{"formula": "ordered TlAl0.5Ga0.5S2", "sg": "I-42m, no. 121", "xc": "PBEsol", "volume per atom [A^3/atom]": 24.0}
{"formula": "AgI6LaRb2", "sg": "P-3m1, no. 164", "xc": "r²SCAN+D4", "volume per atom [A^3/atom]": 44.0}
{"formula": "InTa3B8", "sg": "P6/mmm", "xc": "HSE06", "volume per atom [A^3/atom]": 10.4}
{"formula": "CaCoLa2Ni", "sg": "Pm, no. 6", "xc": "HSEsol", "volume per atom [A^3/atom]": 25.2}
{"formula": "SbSeY2", "sg": "P4/mmm, no. 123", "xc": "PBEsol", "volume per atom [A^3/atom]": 26.0}
{"formula": "AuInTi", "sg": "F-43m, no. 216", "xc": "PBEsol", "volume per atom [A^3/atom]": 20.4}
{"formula": "Ba2Ir", "sg": "P63mc, no. 186", "xc": "r²SCAN+SOC", "volume per atom [A^3/atom]": 43.7}
{"formula": "Pt5Rh", "sg": "C2/m, no. 12", "xc": "optB88-vdW", "volume per atom [A^3/atom]": 15.5}
{"formula": "In2S3", "sg": "Cm", "xc": "r²SCAN+D3(BJ)", "volume per atom [A^3/atom]": 22.8, "experimental value": "In2S3 (R-3c): volume 21.83 Å³/atom (diffraction)"}
{"formula": "Zn4AsPN6", "sg": "Cm", "case": "+2% biaxial strain in the (010) plane", "xc": "PET-OMAD-S (machine-learned potential)", "volume per atom [A^3/atom]": 11.3}
{"formula": "NiSi2", "sg": "Pnnm, no. 58", "xc": "PBEsol", "volume per atom [A^3/atom]": 13.3, "experimental value": "NiSi2 (Fm-3m): volume 13.17 Å³/atom (diffraction)"}
{"formula": "CoPt8", "sg": "I4/mmm, no. 139", "xc": "HSEsol", "volume per atom [A^3/atom]": 14.6}
{"formula": "IrNb3Ru4", "sg": "I4/mmm, no. 139", "xc": "HISS", "volume per atom [A^3/atom]": 15.0}
{"formula": "SnSi7", "sg": "I-42m", "case": "at 4 GPa", "xc": "PBEsol", "volume per atom [A^3/atom]": 20.6}
{"formula": "L12 NbCo3", "sg": "Pm-3m", "xc": "HSE06", "volume per atom [A^3/atom]": 11.5}
{"formula": "Ag3Bi6Ni2Pt", "sg": "R-3, no. 148", "case": "-0.5% biaxial strain in the (0001) plane", "xc": "r2SCAN", "volume per atom [A^3/atom]": 23.2}